Calculated properties

Task: estimate the LDA result for CdHg2S3 (space group P3m1, No. 156) (remark: doubtful: the gap is so narrow that the bands may be crossed or inverted).
Answer: calculated band gap E_g 0.0 eV

Task: estimate the HSE06 result for MgHfN2 (space group R-3m) (-1.5% uniaxial strain along [0001], other dimensions held).
Answer: calculated band gap E_g 1.8 eV

Task: estimate the PBEsol+DMFT result for WVS3Se (space group P3m1).
Answer: calculated band gap E_g 0.0 eV

Task: estimate the HSE06 result for Cd4SeTe5Zn2 (space group P3m1, No. 156) ((0001) biaxial strain, ε = +1.5%).
Answer: calculated band gap E_g 1.4 eV

Task: estimate the HSE06 result for Rh (space group P6_3/mmc, No. 194) ((0001) biaxial strain, ε = +2%).
Answer: calculated band gap E_g 0.0 eV
As measured, unstrained Rh (Fm-3m) has a band gap of 0 eV (a metal, no gap).

Q: What does LDA give for AgPdZr (space group P4/nmm, No. 129)?
A: The calculated band gap E_g is 0.0 eV.

Task: estimate the BLYP result for Au2SrZn2 (space group Fmmm, No. 69).
Answer: calculated band gap E_g 0.0 eV

Q: What does DD-PBE0 give for Li2AlGaI8 (space group C2) (+0.75% uniaxial strain along [001])?
A: The calculated band gap E_g is 4.9 eV.

Task: estimate the HSE06 result for C4HfMoTi2 (space group P2/m, No. 10).
Answer: calculated band gap E_g 0.0 eV

Task: estimate the HSE12 result for H6OsTh (space group R-3m, No. 166).
Answer: calculated band gap E_g 3.6 eV

Q: What does PBEsol+DMFT give for MnSe2V (space group P-4m2, No. 115)?
A: The calculated band gap E_g is 0.0 eV.

Task: estimate the M06-SX result for CsPdBr3 (space group C2/m) (+1.5% biaxial strain in the (100) plane).
Answer: calculated band gap E_g 3.2 eV

Q: What does LAK give for NaSnP (space group P3m1)?
A: The calculated band gap E_g is 1.1 eV.
When NaSnP (P63mc) is measured, the optical gap is 0.95 eV (from a Tauc plot for an indirect gap, at an unstated temperature, by diffuse reflectance).

Q: What does B1WC give for Al5AsInSb5 (space group P3m1, No. 156) (at p = 3 GPa)?
A: The calculated band gap E_g is 1.5 eV.

Q: What does HSE06 give for Hf2LiN3 (space group P-3m1, No. 164)?
A: The calculated band gap E_g is 2.9 eV.

Task: estimate the TASK result for AgAuO4Sr2 (space group C2/m, No. 12) ((100) biaxial strain, ε = -0.5%).
Answer: calculated band gap E_g 1.2 eV